DFT results

At the r2SCAN+rVV10 level, laurionite-type lead hydroxybromide shows a mass density of 6.75 g/cm³, a ΔE vs. competing phases of -42 meV per atom and an atomisation energy per atom of 3.64 eV/atom. In the lab, Pb(OH)Br (Pnma) shows a density of 6.721 g/cm³ (rhombic (laurionite-type, bromolaurionite), single crystal, 292 K, printed as specific gravity).
According to evGW0, hexagonal Y2(OH)3F3 (P-6, hexagonal) has a calculated electronic band gap of 9.0 eV.
According to DFT-r2SCAN, Sr2Pb2SmCu3O8 (P4/mmm) has a spin polarisation of the current along its most favourable direction of 0.0 %, a largest altermagnetic band splitting of 0.00 eV and an avg. altermagnetic splitting ΔE_avg of 0.000 eV.
At the DFT-PBE level, tetragonal CsAlS2 (P4_222, tetragonal) shows a mass density of 2.99 g/cm³, a ΔE vs. competing phases of 57 meV per atom and an atomisation energy per atom of 3.86 eV/atom.
According to DFT-r2SCAN, hexagonal LuFe2 (P6_3/mmc, hexagonal) has a net spin moment of 1.3 μB per atom. As measured, LuFe2 (Fd-3m) has a saturation moment per atom of 1 μB (upper end of the range 2.85-3.00 quoted from two earlier measurements).
At the DFT-r2SCAN level, rhombohedral Ti3MnOs3Ir (R-3m, rhombohedral) shows a mass density of 13.86 g/cm³, an atomisation energy per atom of 6.77 eV/atom and a Fermi-level density of states of 0.30 per eV per atom.
According to DFT-r2SCAN, MoMn2FeB (Cmcm) has a calculated electronic band gap of 0.0 eV.
According to DFT-r2SCAN, MgSn2F6 (Pmn21) has a cell volume per atom of 15 Å^3/atom.
At the DFT-r2SCAN level, orthorhombic Li2MgSnS4 (Pna2_1, orthorhombic) shows a formation enthalpy of -1.2 eV/atom.
According to DFT-PBE, TbB2C2 (P4/mbm) has a shear modulus G of 126.9 GPa and a modulus of elasticity of 308 GPa.
According to r2SCAN+rVV10, spinel iron orthogermanate has a Fermi-level density of states of 0.505 per eV per atom.
According to DFT-r2SCAN, tetragonal RbUBe4As4 (P4/mmm, tetragonal) has a mass density of 5.84 g/cm³, a ΔE vs. competing phases of 21 meV per atom, an atomisation energy per atom of 3.79 eV/atom and a Fermi-level density of states of 0.14 per eV per atom.
At the DFT-HSE06 level, monoclinic magnesium metavanadate (C2, monoclinic) shows a calculated electronic band gap of 4.7 eV.
According to DFT-r2SCAN, Li3Pt2H12 (P-4m2) has a formation enthalpy of -0.2 eV/atom.
According to DFT-r2SCAN, orthorhombic LiMn3Pt2Sn3 (Imm2, orthorhombic) has a net spin moment of 1.3 μB per atom.
At the DFT-HSE06 level, hexagonal actinium iodide (P6_3/m, hexagonal) shows a calculated Eg^dir of 3.75 eV.